DFT results

| compound | symmetry | system | method | result | expt. |
|---|---|---|---|---|---|
| manganese ditelluride | #63 | - | LDA | mean density of states in a window of roughly ±0.4 eV centred on EF 0.373 states/eV per atom; largest local spin magnetic moment μ_spin 3.056 Bohr magnetons | MnTe2 (Pa-3): ordered moment 4.28 μB (for Mn, at 4 K) |
| K3Sb2 | #15 | Rb replacing K (14-fold site), 1/18 substitution | MS0 | mean density of states in a window of roughly ±0.4 eV centred on EF 0.699 states/eV per atom | - |
| Ti3NbGe8 | #21 | - | HSE12s | mean density of states in a window of roughly ±0.4 eV centred on EF 0.257 states/eV per atom | - |
| Nb10Ga6C | #162 | Ti_{Nb} center (site 1 of 3), substitution level 1/30 | r2SCAN | mean density of states in a window of roughly ±0.4 eV centred on EF 0.541 states/eV per atom | - |